crystal & symmetry & case & method & calculated bandgap energy [eV] & experiment \\
\hline
rhombohedral BaCeO3 & R-3c & - & DFT-HSE06 & 4.13 & BaCeO3 (perovskite, Pnma): band gap 3.2 eV \\
LaPd₂In & P6₃/mmc & - & r2SCAN+rVV10 & 0.00 & - \\
Ni₇Pd₃ & C2/m & - & OFR2 & 0.00 & - \\
SrCaYRuO₆ & P2₁ & - & DFT-HSE06 & 2.45 & - \\
tetragonal AgInSe₂ & - & - & DFT-HSE06 & 0.92 & band gap 1.24 eV (chalcopyrite, direct) \\
NaAgF₂ & R3̄m & - & DFT-HSE06 & 3.39 & - \\
Li3Pd4Bi & Pmma & - & DFT-r2SCAN & 0.00 & - \\
ZnBe3Te4 & P-43m & - & DFT-HSE06 & 2.71 & - \\
Co4AlGe3 & R3 & - & DFT-r2SCAN & 0.00 & - \\
Al3AsSe3 & Cm & - & r2SCAN+rVV10 & 1.54 & - \\
Ga₂Se₅ & C2/m & - & DFT-HSE06 & 1.74 & - \\
Li₆Sn₂O₇ & P1̄ & - & DFT-HSE06 & 4.64 & - \\
BaZnOSe & P63mc & - & DFT-HSE06 & 3.14 & - \\
zabuyelite (Li₂CO₃) & - & - & DFT-r2SCAN & 5.84 & optical gap 7.5 eV (roughly, between 7.1 and 7.6 eV by the onset's assumed shape, at 295 K, by reflection electron energy loss spectroscopy) \\
Na2O & Fm-3m & no spin & r2SCAN+U & 2.62 & - \\
CaSnF6 & Fm-3m & - & DFT-HSE06 & 8.09 & - \\